First-principles data

Within HSE06, FeCr2S4 (Fd-3m) (+2.4% uniaxial strain along [110]) is found to have a largest local magnetic moment (spin contribution) of 3.252 μ_B. When FeCr2S4 (Fd-3m) is measured, the ordered moment is 3.69 μB (for Fe, at 4 K, by neutron diffraction, on a powder).
8H-SiC (initial space group P63mc) was studied in PBEsol, where its cell parameter a equals 3.081 Å, its c-axis lattice parameter equals 20.15 Å, its calculated density equals 3.216 g/cm³, its mean NN distance equals 1.887 Å and its shortest interatomic distance involving Si equals 1.886 Å. Experiment gives it a = 3.079, c = 20.147 Å (8H, 300 K). Experiment gives SiC (α, P63mc) a density of 3.15 g/cm³ (single crystal, whisker).
hexagonal Hg2Bi (P6/mmm) was studied in PBE, where its calculated density equals 12.05 g/cm³, its mean NN distance equals 3.187 Å, its cell parameter a equals 5.515 Å, its c-axis lattice parameter equals 3.192 Å and its mean bond length between the Hg site and its 11 nearest neighbours equals 3.391 Å.
cubic W3Ag (Pm-3m) was studied in PBE, where its cell volume per atom equals 16.1 Å³ per atom.